Compound, Space group, expt., Theory, Result
CaBe2N2, "I4/mcm, tetragonal", -, r²SCAN+rVV10, shear modulus 61 GPa; Young's modulus 158 GPa
MnFeAlB2, "Amm2, orthorhombic", -, GGA-PBE, volume 9.2 Å³ per atom
AcRu2As2, I4/mmm, -, r²SCAN+rVV10, formation energy -0.84 eV per atom
RbBaCuC4, "I4mm, tetragonal", -, DD-r²SCANH with spin-orbit coupling, calculated band gap 4.30 eV
W2MoTe6, "Cm, monoclinic", -, r²SCAN+rVV10, formation energy -0.15 eV per atom
hexagonal SrCoO3, -, -, r²SCAN, formation energy -2.03 eV per atom
CsCrCl3, "C222_1, orthorhombic", CsCrCl3 (P63mc): volume 28.38 Å³/atom (diffraction), r²SCAN+rVV10, volume 26.2 Å³ per atom
Cr2F5, "P-1, triclinic", -, GGA-PBE, formation energy -2.48 eV per atom